Simulation summary

Q: What does r2SCAN give for Fe6LiN2Pd [P4/mmm, no. 123] (remark: the magnetic order is undecided)?
A: The largest atomic magnetic moment is 3.10 μB, the spontaneous magnetization is 0.00 T, the abs(P(E_F)) is 0.0 % and the magnetic energy difference ΔE = E_other − E_FM (lowest-energy other order) is -4 meV per magnetic atom.

Task: estimate the HSE06 result for åkermanite (dicalcium magnesium disilicate).
Answer: cell volume per atom 12.8 Å3/atom
Experiment gives it a volume of 12.93 Å³/atom (diffraction).

Q: What does PBE give for RbAu3O2 [P-3m1]?
A: The cell volume per atom is 27.1 Å3/atom.

Task: estimate the PBEsol result for Li3S4ScZn [Pm, no. 6].
Answer: cell volume per atom 17.7 Å3/atom

Q: What does HSE06 give for ScIrS3 [Pnma]?
A: The theoretical band gap E_g is 1.68 eV.

Task: estimate the PBE result for CeS2Sc [R-3m, no. 166].
Answer: largest atomic magnetic moment 0.76 μB, spontaneous magnetization 0.00 T, abs(P(E_F)) 0.0 % and magnetic energy difference ΔE = E_other − E_FM (lowest-energy other order) -2 meV per magnetic atom

Q: What does r2SCAN give for C3Cs3N3Ni [P-62m, no. 189]?
A: The cell volume per atom is 26.1 Å3/atom.

Task: estimate the r2SCAN result for double perovskite MnMoO6Sr2 [P21/c, no. 14].
Answer: density 5.53 g cm⁻³, energy above the convex hull of competing phases -7 meV atom⁻¹ and cohesive energy 5.63 eV per atom
In the lab, MnMoO6Sr2 ((NH4)3FeF6 type, Fm-3m) shows a density of 5.516 g/cm³ (X-ray density).

Task: estimate the HSE06 result for Rb2NaAsBr6 [Fm-3m].
Answer: theoretical E_g (direct) 3.45 eV

Task: estimate the r2SCAN result for LuN2Ta [Fm-3m, no. 225].
Answer: cell volume per atom 11.2 Å3/atom

Task: estimate the r2SCAN+D4 result for Au3BiSe3 [R3c, no. 161].
Answer: cell volume per atom 24.6 Å3/atom

Q: What does r2SCAN give for GeMgSc [P4/nmm, no. 129]?
A: The cell volume per atom is 19.8 Å3/atom.

Q: What does PBE give for GdPdTe [F-43m, no. 216]?
A: The cell volume per atom is 25.4 Å3/atom.

Q: What does r2SCAN give for Li3OsO4 [I4/mmm]?
A: The net magnetization is 0.00 μ_B/atom.

Task: estimate the HSE06 result for CdCl4O2Y2 [P21/m, no. 11].
Answer: theoretical E_g (direct) 5.38 eV

Task: estimate the r2SCAN result for NiRhZn2 [Fm-3m].
Answer: formation energy -0.37 eV per atom